1. Mg4ZnO5 (Immm), (001) surface, 22.4 Å film: RPBE theoretical minimum direct energy gap 2.058 eV
2. In5NAs4 (R3m), (11-20) surface, 6.3 Å film: DFT-LDA theoretical minimum direct energy gap 0.576 eV
3. Ga2AlLi3O6 (C2/m): PBE+D3(BJ) theoretical minimum direct energy gap 1.855 eV
4. PbSnI4 (P2/m), sheet, 2 layers: HSE06@PBE theoretical minimum direct energy gap 2.801 eV
5. La3LuO6 (Cm), (010) surface, 5.8 Å film: HSE06 hybrid DFT (remark: doubtful: the cell's symmetry or starting geometry may have kept it from a lower structure) theoretical minimum direct energy gap 3.570 eV
6. AlAsN2O (Cc): GGA-PBEsol theoretical minimum direct energy gap 3.208 eV
7. InGa2PAs2 (Imm2): HSE06@PBE theoretical minimum direct energy gap 1.198 eV
8. BaTeS2 (P-421m): HSE06@PBE theoretical minimum direct energy gap 2.001 eV
9. α-GeSe (Pnma), sheet, 2 layers: GLLB-SC theoretical minimum direct energy gap 1.771 eV; vs observed: GeSe (Pnma): smallest direct gap 1.52 eV (nanostructure, 4 layers, diffuse reflectance)
10. ordered In0.5Ga0.5P0.5Sb0.5 (P3m1), (11-20) surface, 8.4 Å slab: DFT-LDA theoretical minimum direct energy gap 1.159 eV
11. ordered In0.6Al0.4As0.4Sb0.6 (Imm2), (100) surface, 4.4 Å slab: PBE+D3(BJ) theoretical minimum direct energy gap 1.046 eV
12. Rb2SiBrI5 (I4mm), (100) surface, 15.8 Å film: HSE06@PBE theoretical minimum direct energy gap 1.202 eV